DFT results

trigonal K3NaMoWO8 in P3m1, uniaxial ε_[11-20] = +1%, ε⊥ = 0 by HSE06+BSE => binding energy E_bind of the lowest momentum-direct exciton 3.247 eV, refractive index at λ = 589 nm from the Bethe–Salpeter equation 1.727
orthorhombic TiGeSi2O8 in Immm, (001) biaxial strain, ε = -1.6% by HSE06+BSE => binding energy E_bind of the lowest momentum-direct exciton 0.633 eV, refractive index at λ = 589 nm from the Bethe–Salpeter equation 2.078
rhombohedral Sc2CaSnO6 in R3 by HSE06+BSE => binding energy E_bind of the lowest momentum-direct exciton 0.619 eV, energy of the lowest optically active exciton 4.852 eV, refractive index at λ = 589 nm from the Bethe–Salpeter equation 2.066
orthorhombic SbF3 in Ama2, under 1 GPa pressure by G0W0+BSE => binding energy E_bind of the lowest momentum-direct exciton 1.122 eV, refractive index at λ = 589 nm from the Bethe–Salpeter equation 1.792; vs expt.: SbF3 (Ama2) at ambient pressure: refractive index = 1.574 (at 589 nm, least principal value)
SrAl2Si2O8 in P-3 by HSE06+BSE => binding energy E_bind of the lowest momentum-direct exciton 1.008 eV, energy of the lowest optically active exciton 5.829 eV, refractive index at λ = 589 nm from the Bethe–Salpeter equation 1.661; vs expt.: SrAl2Si2O8 (C2/c): refractive index = 1.5741 (at 589 nm, least principal value, immersion)
MgO in P42/mnm by HSE06+BSE => binding energy E_bind of the lowest momentum-direct exciton 0.624 eV, refractive index at λ = 589 nm from the Bethe–Salpeter equation 1.781; vs expt.: MgO (Fm-3m): exciton binding energy = 80 meV, refractive index = 1.71 (at about 1-5 um)
tetragonal RbN3 in P4/mmm by HSE06+BSE => binding energy E_bind of the lowest momentum-direct exciton 2.939 eV
monoclinic ZnTa2O6 in C2/m, cell parameters taken from CdTa2O6 by HSE06+BSE => binding energy E_bind of the lowest momentum-direct exciton 0.733 eV, energy of the lowest optically active exciton 5.041 eV, refractive index at λ = 589 nm from the Bethe–Salpeter equation 2.158